[PBE] Ba2TiSnO6 [Amm2], neutral O vacancy (next to 2 Sn), 30-atom cell: calculated widest DOS gap near the Fermi level E_F = 0.666 eV, calculated occupied-unoccupied gap = 0.666 eV
[PBE+D3(BJ)] ordered W0.5Mo0.5Se2 [Pmmn], atomically thin sheet, 1 layer: ionization energy = 5.17 eV
[PBE+D3(BJ)] 2H-tantalum disulfide [P6_3/mmc], atomically thin sheet, 1 layer: density of states within about 0.2 eV of the Fermi energy = 0.746 states/eV per atom
[PBEsol] rutile SnO2 [P42/mnm], N substituting for O, 1 in 32: substitutional energy = 4.58 eV
[revTPSS] 3R-molybdenum diselenide, atomically thin sheet, 2 layers (remark: doubtful): ionization energy = 5.04 eV
[PBE] TiMoSi2 [Pmn21]: density of states within about 0.2 eV of the Fermi energy = 0.509 states/eV per atom
[PBEsol+D3(BJ)] ordered KCl0.5I0.5 (11-20) surface [R-3m], 11.4 Å film (remark: doubtful: it includes the strain energy of another functional's geometry): surface energy = 0.37 J/m²
[PBEsol] ZrCo2 [Fd-3m], Ni on the Co site, 1 in 16: substitutional energy = -0.13 eV
[PBEsol] ScInGa2O6 [R3] (remark: doubtful): harmonic average of the effective mass of holes over crystal directions = 1.821 m_0
[r2SCAN] Hf2TiNb3N6 [P3m1]: density of states within about 0.4 eV of the Fermi energy = 0.299 states/eV per atom
[PBEsol] rutile (titanium dioxide) (remark: doubtful: it includes the strain energy of another functional's geometry): ΔE_f = -3.23 eV per atom; vs experiment: formation enthalpy = -943.9 kJ/mol (298 K, CODATA review of thermochemical data)
[PET-OMat-S (machine-learned potential)] ScIn2GaAl2N6 [Cm]: polycrystalline shear wave velocity = 3.683 km s⁻¹, θ_D from the mean sound velocity = 518.8 K
[PET-OMat-S (machine-learned potential)] HfZr5N6 [C2/m]: incompressibility = 238 GPa
[LDA] Sn2S3Se [P3m1], neutral S vacancy (site 2 of 6), 36-atom cell: calculated widest DOS gap near the Fermi level E_F = 0.338 eV, calculated occupied-unoccupied gap = 0.338 eV
[HSE06] PbSnSTe [R3m]: calculated minimum direct band gap = 0.318 eV
[r2SCAN] tiemannite (mercury selenide), (110) facet, 13.0 Å film: ionization energy = 5.50 eV; vs experiment: HgSe (F-43m): ionisation energy = 5.8 eV (photoelectric threshold)
[HSE06] B1 lead sulfide: calculated widest DOS gap near the Fermi level E_F = 0.791 eV, calculated occupied-unoccupied gap = 0.791 eV; vs experiment: band gap = 0.42 eV (NaCl type)
[PBE0@PBE] Sr2MgH6 [P-3m1]: calculated widest DOS gap near the Fermi level E_F = 4.389 eV, calculated occupied-unoccupied gap = 4.389 eV
[PBE+D3(BJ)] ordered Hf0.75Zr0.25S1.25Se0.75 [Cm], neutral Se vacancy defect (site 1 of 3), 24-atom cell (remark: doubtful: the moment doesn't fit the electron count, so bands are partly filled on this k-mesh): net spin magnetisation per cell = 1.435 μB, maximum atom-resolved spin moment = 0.129 μB
[rev-vdW-DF2] SnAsSe3 [R-3], atomically thin sheet, 2 layers: EA = 4.90 eV
[PBEsol] ordered Si0.5Sn0.5 (11-20) surface [P6_3mc], 4.2 Å film, hydrogen-capped: ionization energy = 5.42 eV
[PBEsol] ordered W0.6Mo0.4Si2 (100) surface [C2/m], 8.3 Å film: surface energy = 2.67 J/m²
[PBEsol] Ga2InP2As [Imm2]: calculated minimum direct band gap = 0.675 eV
[PET-OMAD-S+D3(BJ) (machine-learned potential)] HfSSe [P3m1], atomically thin sheet, 1 layer: ΔE_f = -1.35 eV per atom